PBEsol gives SmTi2GaN (space group P4/mmm) (at 3 GPa) a volume per atom of 15.9 Å3/atom.

r²SCAN predicts that TiNb3CN3 (space group R3m) (-1.5% biaxial strain in the (10-10) plane) has a volume per atom of 10.4 Å3/atom.

PBEsol gives WCr10 (space group C2/m) (-0.5% biaxial strain parallel to (010)) a volume per atom of 11.5 Å3/atom.

LDA gives Al3NiRh (space group P3m1) a volume per atom of 14.1 Å3/atom.

PBEsol gives Nb2CoAl4 (space group Cm) (spins antiparallel between neighbouring (010) planes) a volume per atom of 15.1 Å3/atom.

r2SCAN+D3(BJ) gives C14H24Ge2 (space group C2/m) a volume per atom of 9.8 Å3/atom.

r²SCAN predicts that ordered CdS0.5Te0.5 (space group I-42d) has a volume per atom of 30.0 Å3/atom.

r2SCAN+D3(BJ) predicts that Ce2GeCl2 (space group P-3m1) (at 6 GPa) has a volume per atom of 24.4 Å3/atom.

rev-vdW-DF2 predicts that phosphorus trifluoride (PF3) (space group P63mc) (at a pressure of 4 GPa) has a volume per atom of 13.5 Å3/atom.

r²SCAN gives Bi2TeO6 (space group Cmce) (-2% biaxial strain parallel to (100)) a volume per atom of 13.1 Å3/atom.

rVV10 predicts that CS14 (space group R-3m) (at a pressure of 1 GPa) has a volume per atom of 23.9 Å3/atom. Experiment gives CS14 (R-3m) at ambient pressure a volume of 25.30 Å³/atom (diffraction).

SOGGA predicts that FePt2Zn (space group P4/mmm) (-1.2% biaxial strain parallel to (001)) has a volume per atom of 13.4 Å3/atom.

r2SCAN+D4 predicts that In3Ga3NP4As (space group P1) (-0.75% biaxial strain parallel to (010)) has a volume per atom of 21.0 Å3/atom.

r²SCAN predicts that KAg2AsCl6 (space group R-3) has a volume per atom of 28.5 Å3/atom.

PBEsol predicts that Mo4Rh8Co3Ni (space group Cm) (-1% biaxial strain parallel to (010)) has a volume per atom of 12.9 Å3/atom.

HSE06+D3 predicts that phosphoric acid (H3PO4) (space group Cm) (remark: doubtful: it relaxed to a cell whose proportions differ from the given one's by over 8%) has a volume per atom of 9.6 Å3/atom. When H3PO4 (P212121) is measured, the volume is 9.02 Å³/atom (295 K, diffraction).

rev-vdW-DF2 gives Ge2ZrF8 (space group C2/m) (ε_[010] = +1%, uniaxial) a volume per atom of 15.8 Å3/atom.

r²SCAN predicts that TaIrO4 (space group Pmn21) has a volume per atom of 11.4 Å3/atom.

EAM (force field) predicts that CoPd5 (space group P-6m2) (-0.8% biaxial strain parallel to (0001)) has a volume per atom of 14.2 Å3/atom.

PET-OMAD-S (machine-learned potential) predicts that Si5NbAl2C4 (space group P3m1) has a volume per atom of 11.2 Å3/atom.

r2SCAN+D4 predicts that β-indium monoselenide (-1% biaxial strain parallel to (0001)) has a volume per atom of 29.6 Å3/atom.

LDA gives Li2Ta2SeTe3 (space group P3m1) (at a pressure of 4 GPa) a volume per atom of 19.3 Å3/atom.

PBEsol gives PdAu2Sn4 (space group R-3m) a volume per atom of 22.6 Å3/atom.

PBEsol gives Zr4HfCrN6 (space group C2/m) a volume per atom of 12.5 Å3/atom.

CHGNet 0.3.0 (machine-learned potential) predicts that alpha-silver gallium oxide (ε_[0001] = +0.8%, uniaxial) has a volume per atom of 12.6 Å3/atom. Measurements on unstrained AgGaO2 (Pna21) find a volume of 13.59 Å³/atom (293 K, diffraction).

SevenNet-0 (machine-learned potential) predicts that ScRhCoSi2 (space group I-4m2) has a volume per atom of 14.8 Å3/atom.

N12 predicts that PtCuGaAl (space group F-43m) has a volume per atom of 13.8 Å3/atom.

PBEsol gives W2CoAg (space group Pmm2) (at a pressure of 6 GPa) a volume per atom of 14.0 Å3/atom.

PET-OMAD-S (machine-learned potential) predicts that Pd5SnGa (space group P4/mmm) has a volume per atom of 15.8 Å3/atom.

PBEsol predicts that Fe4CoGa5 (space group P4/mmm) has a volume per atom of 11.6 Å3/atom.

r2SCAN+D3(BJ)-ATM gives C4H9NO4Se (space group Pc) (at a pressure of 4.5 GPa) a volume per atom of 8.2 Å3/atom.

r²SCAN predicts that Ti4GeC2P (space group P-6m2) (ε_[11-20] = +1%, uniaxial) has a volume per atom of 13.1 Å3/atom.